Crystal	Space group	expt.	Method	Compression modulus [GPa]
Ir3CoTa4Ge4	R3m	-	MACE-MPA-0 (machine-learned potential)	158
ZrTa5C6	Cmmm	-	PET-MAD-S 1.6 (machine-learned potential)	247
Pd4Pt3Hf	Immm	-	PBEsol	226
MoNbAs2	Pc	-	PET-MAD-S 1.6 (machine-learned potential)	161
Mg2Sc3Ag	P4/mmm	-	MACE-MPA-0 (machine-learned potential)	55
ZnPtSc	P-62m	-	PET-OMAD-S (machine-learned potential)	124
La2Pd2Te	P4/mbm	-	MACE-MPA-0 (machine-learned potential)	57
BiLaO4	C2/c	-	PBEsol	119
La4Ba4Sb3As	Amm2	-	PET-OMat-S (machine-learned potential)	30
V3TiN4	Pm-3m	-	SevenNet-l3i5 (machine-learned potential)	273
Sn2CdBeP4	I-4	-	PET-OMat-S+D3(BJ) (machine-learned potential)	69
Y8As3Te4S	R-3m	-	PBEsol	76
alpha-RbN3	I4/mcm	bulk modulus = 18.4 GPa (295 K, in-situ high-pressure X-ray diffraction)	PET-OMat-S (machine-learned potential)	18
SnTiSr2O6	Fm-3m	-	MACE-MPA-0+D3(BJ) (machine-learned potential)	162
ScAsS3	P21/m	-	HSE06+D3(BJ)	44
ZnCaAsCl	R-3m	-	LDA	45
Ti3Pt4Si4	Immm	-	r2SCAN	201
ZrNi6Si6	P6/mmm	-	MACE-MPA-0 (machine-learned potential)	182
ordered Mo0.5W0.5Pd2	Pmmn	-	PET-OMat-S (machine-learned potential)	210
CuZn3O4	Pm-3m	-	vdW-DF-C09	202
Ta5Pt	Cmmm	-	MACE-MPA-0 (machine-learned potential)	224
Mg2HfTi3O10	Cm	-	MACE-MPA-0 (machine-learned potential)	148
Be4SbAsN6	Cm	-	PET-OMat-S (machine-learned potential)	169
HfZr7N4	P3m1	-	PET-OMAD-S (machine-learned potential)	146